Computed values

Crystal  Space group  System  Method  Computed smallest direct gap [eV]  measured
LuORbS  #160  -  HSE06@PBE  3.146  -
SnSi2  I-4m2  (100) surface, 6.2 Å film, hydrogen-capped  SCAN  1.200  -
BaTlSiH  P3m1  (11-20) surface, 11.3 Å film  HSE06@PBE  1.050  -
CsLuS2  R-3m  (11-20) surface, 4.0 Å film  GGA-PBEsol  2.875  -
(11-20)-oriented ordered AlP<sub>0.5</sub>As<sub>0.5</sub> surface  #156  7.9 Å thick film  HSEsol  2.468  -
cuprite Cu<sub>2</sub>O  -  -  LDA  0.605  band gap = 2.1 eV (cuprite)
(10-10)-oriented ordered Mg<sub>0.5</sub>Zn<sub>0.5</sub>O surface  #166  5.3 Å thick film  HSE06@PBE  2.665  Mg0.5Zn0.5O (alloy, P63mc): band gap = 4.5 eV (film)
O<sub>4</sub>Sn<sub>3</sub>Zn  #107  free-standing 2D crystal, N = 2 layers  r2SCAN+D3(BJ)  2.279  -
C  Fd-3m  (110) surface, 5.0 Å film, hydrogen-capped  GLLB-SC  5.437  bulk C (diamond, Fd-3m): smallest direct gap = 7.4 eV (single crystal, 300 K, type IIa, optical)
(10-10)-oriented AlGa<sub>3</sub>N<sub>6</sub>Sc<sub>2</sub> surface  #157  14.8 Å thick film  GGA-PBEsol  2.027  -
(010)-oriented GeSi<sub>4</sub>Sn surface  #44  H-terminated 6.0 Å slab  HSE06@PBE  1.758  -
(10-10)-oriented F<sub>3</sub>Y surface  #164  10.2 Å thick film  GGA-PBE  7.007  -